Simulation summary

formula; symmetry; system; functional; remark; result; observed
CuGeTe; Pmn2_1; -; HISS+SOC; -; theoretical energy band gap 0.00 eV; -
KFeO3; R3; -; r²SCAN; -; me* 5.69 m_0; -
Au3CuAg2; C2/m; -; PBEsol; -; D(E) averaged from about 0.2 eV below to about 0.2 eV above EF 0.258 states/eV per atom; -
CdZnS2; Cm; -; r²SCAN; -; static dielectric constant κ 9.0; -
RhPdZnAl; P4mm; at 6 GPa; r²SCAN; without LO-TO splitting; highest phonon wavenumber at q = 0 (without LO–TO splitting) 350 cm^-1; -
Nb2MoCo; P4/mmm; +1.2% uniaxial strain along [001]; r²SCAN; -; "D(E) averaged from about 0.2 eV below to about 0.2 eV above EF 0.603 states/eV per atom; average band velocity magnitude at EF 3.904 10⁵ m/s; electron spin polarization in an energy window around EF 50.22 %; maximum atom-resolved spin moment 1.609 μ_B; elastic strain energy 1.898 meV per atom; applied uniaxial stress (σ > 0 for tension) 3.036 GPa"; -
Li3AgCl4; I-42m; -; MACE-MPA-0 (machine-learned potential); -; wavenumber of the lowest-lying optical phonon at the Brillouin zone centre (negative if imaginary) 56.61 cm^-1; -
Au3Cu; I4/mmm; -; EAM (force field); without LO-TO splitting; highest phonon wavenumber at q = 0 (without LO–TO splitting) 154 cm^-1; -
4H-stannic sulfide; -; +3% biaxial strain in the (0001) plane; CHGNet 0.3.0+D3(BJ) (machine-learned potential); -; volume per atom 22.8 Å³/atom; -
SrRuIrAs2; I-4m2; -; rev-vdW-DF2; -; E_form -0.63 eV atom⁻¹; -
AgCu2Sn; I-4m2; -; PET-OMat-S (machine-learned potential); -; E_form 0.07 eV atom⁻¹; -
trigonal trimagnesium diantimonide; -; +0.5% uniaxial strain along [0001]; GLLB-SC; -; theoretical energy band gap 1.06 eV; unstrained Mg3Sb2 (P-3m1): band gap = 0.8 eV
In2GaAlO6; P-6m2; -; LDA; -; theoretical energy band gap 1.77 eV; -
BSi2As; I-42d; -; MACE-MPA-0 (machine-learned potential); -; volume per atom 16.1 Å³/atom; -
GaBr (gallium monobromide); C2/m; -; r²SCAN+D3(BJ); without LO-TO splitting; highest phonon wavenumber at q = 0 (without LO–TO splitting) 333 cm^-1; -
B2 ZrZn; -; -; LDA+SOC; -; volume per atom 17.4 Å³/atom; volume = 18.56 Å³/atom (diffraction)
In2BAlSb4; Pm; -; PET-MAD-S 1.6 (machine-learned potential); -; "arithmetic mean of the Voigt and Reuss shear moduli 27.46 GPa; Hill Young's modulus EH 69.89 GPa; VRH Poisson's ratio 0.272; estimated Vickers hardness (empirical correlation) 4.147 GPa; longitudinal sound velocity vl (polycrystalline) 4.019 km s⁻¹; vt (polycrystal) 2.248 km s⁻¹"; -
Cd2ZnS2Te; I-4m2; -; PBEsol; -; theoretical energy band gap 0.55 eV; -
BaBi2Al2O7; R32; -1.5% biaxial strain in the (0001) plane; HSE06; -; theoretical energy band gap 4.59 eV; -
GaSb3Se4Te2; R3m; -; r²SCAN+rVV10; -; volume per atom 27.4 Å³/atom; -
Sn2Pb2SeTe3; R3m; -; r²SCAN+rVV10; -; me* 0.13 m_0; -
ZnTe (zinc telluride); -; -1.2% uniaxial strain along [001]; DD-RSH-CAM; -; theoretical direct gap Eg,dir 2.389 eV; unstrained ZnTe (F-43m): band gap = 2.26 eV (298 K)
Rb2HOCl; P2_1/m; -; SevenNet-0 (machine-learned potential); -; bulk elastic modulus 14 GPa; -
RbTlIn2Cl4; P2/m; -; r²SCAN; doubtful; directionally averaged hole effective mass (harmonic mean) 0.451 m_0; -
Ag2ZnPbSe4; I-4; on the lattice of Ag2ZnPbS4; r²SCAN; -; "mean nearest-neighbour distance 2.421 Å; ⟨d⟩ from the Se site to its 4 NNs 2.493 Å"; -
YSc2AlN4; R-3m; +1.6% biaxial strain in the (10-10) plane; PET-OMat-S (machine-learned potential); -; volume per atom 11.8 Å³/atom; -
Pb4STe3; R3m; -; DD-PBE0+SOC; -; theoretical direct gap Eg,dir 1.299 eV; -
In4AlP4Bi; Imm2; -; optB86b-vdW; -; volume per atom 26.9 Å³/atom; -
RbCeS2; R-3m; +2.4% uniaxial strain along [1-100]; PBEsol; -; "cell parameter along the c axis 22.53 Å; D_calc 4.171 g/cm^3; mean nearest-neighbour distance 2.959 Å; d_min(Rb–first shell) 3.329 Å; distance from rubidium to the furthest atom in its first coordination sphere 3.345 Å; mean transverse strain ε_trans -0.534 %"; unstrained RbCeS2 (R-3m): a = 4.246, c = 22.8 Å (Guinier powder diffraction)
Mg4Cl3FAt4; I-42m; -; rVV10; -; E_form -1.46 eV atom⁻¹; -
Fe3Si (triiron silicide); Fm-3m; -1.6% uniaxial strain along [001]; HSE06; -; "D(E) averaged from about 0.2 eV below to about 0.2 eV above EF 0.297 states/eV per atom; electron spin polarization in an energy window around EF -20.36 %; maximum atom-resolved spin moment 2.963 μ_B; elastic strain energy -31.80 meV per atom; applied uniaxial stress (σ > 0 for tension) 10.47 GPa"; unstrained Fe3Si (Cu2MnAl type, Fm-3m): ordered moment = 2.15 μB (for Fe, Fe II site)
C9Si; R3m; -; GFN1-xTB (tight binding); -; volume per atom 6.5 Å³/atom; -